Calculated properties

compound  space group  functional  volume per atom [Å^3/atom]  experiment
TmAg4Al  No. 160  r2SCAN  18.4  -
Pt2ZrIn  No. 194  r2SCAN  18.7  -
SiO2  R32  r2SCAN0  15.8  SiO2 (P3221): volume 12.58 Å³/atom (298 K, diffraction)
BiRhTe  No. 198  r2SCAN+rVV10  23.3  -
Ra3Ba2Zr3O11  P4/mmm  r2SCAN  16.9  -
Rb2CrSe2  Ibam  r2SCAN  33.2  -
antifluorite sodium sulfide  No. 225  PBE  23.6  volume 23.39 Å³/atom (diffraction)
CuSe2Br6  No. 2  r2SCAN+rVV10  29.2  -